{"formula": "orthorhombic Au2AlGaSe4", "sg": "I222", "xc": "BEEF-vdW", "remark": "doubtful: it relaxed to a cell whose proportions differ from the given one's by over 8%", "hole mass (harmonic mean over directions) [m_e]": 0.403}
{"formula": "tetragonal PdIn2F5", "sg": "P4/mmm", "case": "+1% biaxial strain in the (001) plane", "xc": "DFT (PBEsol)", "remark": "doubtful: the k-mesh, or the interpolation on it, may be too coarse", "reflectance at 589 nm [%]": 5.361, "refractive index at 589 nm": 1.592, "extinction coefficient at 589 nm": 0.100}
{"formula": "tetragonal Sr2CrTaO6", "sg": "P4/mbm", "xc": "DFT (r2SCAN)", "remark": "not the ground state", "energy of formation [eV per atom]": -3.14}
{"formula": "BaCaMg4As4", "sg": "Cmmm", "xc": "hybrid DFT (HSE06)", "density [g/cm³]": 3.896, "mean distance to the nearest neighbour [Å]": 2.826, "lattice constant a [Å]": 6.018, "lattice constant b [Å]": 13.54, "lattice constant c [Å]": 6.009, "mean distance from the As site to its 4 nearest neighbours [Å]": 2.660}
{"formula": "orthorhombic sulfur(IV) oxide", "sg": "Aea2", "case": "-0.8% uniaxial strain along [100]", "xc": "B1WC", "onset of strong absorption (10 per μm) [eV]": 5.152, "reflectance at 589 nm [%]": 6.309, "refractive index at 589 nm": 1.671, "extinction coefficient at 589 nm": 0.000, "refractive index at 193 nm": 2.239, "extinction coefficient at 193 nm": 0.656, "measured": "SO2 (Aea2): refractive index 1.48 (film, at 670 nm, 85 K, two-angle laser interferometry)"}
{"formula": "orthorhombic Ca4Au4AlCd", "sg": "Pmmm", "xc": "DFT (PBEsol)", "energy of formation [eV per atom]": -0.67}
{"formula": "SrMgAg5", "sg": "I-4m2", "case": "-1% biaxial strain in the (001) plane", "xc": "DFT (r2SCAN)", "volume [Å³ per atom]": 20.4}
{"formula": "Al3B5N8", "sg": "P-6m2", "case": "at 6 GPa", "xc": "MACE-MPA-0+D3(BJ) (machine-learned potential)", "volume [Å³ per atom]": 9.7}
{"formula": "BaNb5O8", "sg": "P4/m", "case": "-0.75% biaxial strain in the (001) plane", "xc": "DFT (PBEsol)", "density of states within about 0.4 eV of the Fermi level [states/eV per atom]": 0.199, "energy relative to the unstrained cell [meV/atom]": 1.897, "mean in-plane stress, positive in tension [GPa]": -3.262}
{"formula": "Rb3CrTe4", "sg": "I-43m", "xc": "HSE12s", "computed band gap [eV]": 0.00}
{"formula": "orthorhombic SnGaF5", "sg": "Immm", "xc": "DFT (PBEsol)", "remark": "doubtful", "hole mass (harmonic mean over directions) [m_e]": 1.504}
{"formula": "triclinic Zr3S2Te2Se2", "sg": "P1", "case": "P1 order with 60% unlike pairs", "xc": "r2SCAN+D3(BJ)", "density [g/cm³]": 5.125, "mean distance to the nearest neighbour [Å]": 2.658, "lattice constant a [Å]": 6.607, "lattice constant b [Å]": 7.484, "lattice constant c [Å]": 9.985}
{"formula": "tetragonal yttrium orthotantalate", "sg": "P-4m2", "xc": "mBJ", "remark": "doubtful", "mean electron mass [electron masses]": 0.97}
{"formula": "PbSnSeTe", "sg": "Pmm2", "xc": "LAK", "computed smallest direct gap [eV]": 0.155}
{"formula": "rhombohedral Pb2SnZnTe4", "sg": "R-3m", "xc": "DFT (r2SCAN)", "computed band gap [eV]": 0.00}
{"formula": "rhombohedral NiMn2TiO6", "sg": "R3", "xc": "PET-OMat-S (machine-learned potential)", "remark": "without LO-TO splitting", "top optical phonon [cm⁻¹]": 646}